K2Ce2VS6 (space group C2/m) by r2SCAN+rVV10 => E_form -1.8 eV per atom
Pb2ScUS6 (space group P21/c) by DFT (r2SCAN) => E_form -1.4 eV per atom
Sc3ZnN (space group Pm-3m) by DFT (r2SCAN) => E_form -1.1 eV per atom
HfNiRhZn (space group I-4m2) by DFT (r2SCAN) => E_form -0.6 eV per atom
MgAu5 (space group P-62m, No. 189) by DFT (r2SCAN) => E_form -0.3 eV per atom
Sc6PSe3S2 (space group C2/m, No. 12) by DFT (r2SCAN) => E_form -1.9 eV per atom
Na2Mn(CO3)(PO4) (space group P2_1/m, No. 11) by r2SCAN+U => E_form -2.2 eV per atom
YGa (space group Pm-3m, No. 221) by DFT (r2SCAN) => E_form -0.6 eV per atom; vs experiment: YGa (Cmcm): formation enthalpy = -140 kJ/mol (powder, high-temperature direct synthesis calorimetry)
Na3Co(CO3)2Cl (space group Fd-3, No. 203) by r2SCAN+U => E_form -1.8 eV per atom
Ba8Bi5As (space group I-4, No. 82) by r2SCAN+rVV10 => E_form -1.2 eV per atom
Na3GdCl6 (space group R3, No. 146) by r2SCAN+rVV10 => E_form -2.4 eV per atom
V5In (space group Cmmm, No. 65) by DFT (r2SCAN) => E_form 0.0 eV per atom
Fr4Sr3F10 (space group I4/mmm) by DFT (r2SCAN) => E_form -3.5 eV per atom
CaScMg2Au4 (space group R-3m, No. 166) by DFT (r2SCAN) => E_form -0.7 eV per atom
Fr2AgPuBr6 (space group Fm-3m, No. 225) by r2SCAN+rVV10 => E_form -1.7 eV per atom
CuMgCoF6 (space group C2/c, No. 15) by r2SCAN+U => E_form -2.6 eV per atom
C5H8ClN5O6 (space group P-1, No. 2) by r2SCAN+rVV10 => E_form -0.4 eV per atom
FePdOTe (space group P4/nmm, No. 129) by DFT (r2SCAN) => E_form -0.7 eV per atom
CuTi(PO4)2 (space group P1, No. 1) by DFT (r2SCAN) => E_form -2.3 eV per atom
Y3Ir2Si4 (space group C2/m) by DFT (r2SCAN) => E_form -1.0 eV per atom
ZrCoP (space group P6_3/mmc, No. 194) by DFT (r2SCAN) => E_form -1.1 eV per atom
CsRbCd2Sb2 (space group P-3m1, No. 164) by r2SCAN+rVV10 => E_form -0.5 eV per atom
Mg2Ag3Ga2 (space group Immm, No. 71) by DFT (r2SCAN) => E_form -0.1 eV per atom
La2Pd3AuSn4 (space group P-4m2, No. 115) by DFT (r2SCAN) => E_form -0.8 eV per atom
CsCaZrF7 (space group Cmcm, No. 63) by DFT (r2SCAN) => E_form -4.0 eV per atom
Sc2ZrSnC (space group P4/mmm, No. 123) by DFT (r2SCAN) => E_form -0.8 eV per atom
Y4Ni3Al16 (space group P4/mmm, No. 123) by DFT (r2SCAN) => E_form -0.5 eV per atom
La3CeO4Cl4 (space group Pmm2, No. 25) by r2SCAN+U => E_form -3.5 eV per atom
LiAgO (space group I4/mmm) by DFT (r2SCAN) => E_form -1.1 eV per atom
Ti4AuSi4 (space group C2/m, No. 12) by DFT (r2SCAN) => E_form -0.7 eV per atom
SrAuZn (space group C2/m, No. 12) by DFT (r2SCAN) => E_form -0.6 eV per atom
V5CrAl2 (space group I4/mmm, No. 139) by DFT (r2SCAN) => E_form -0.2 eV per atom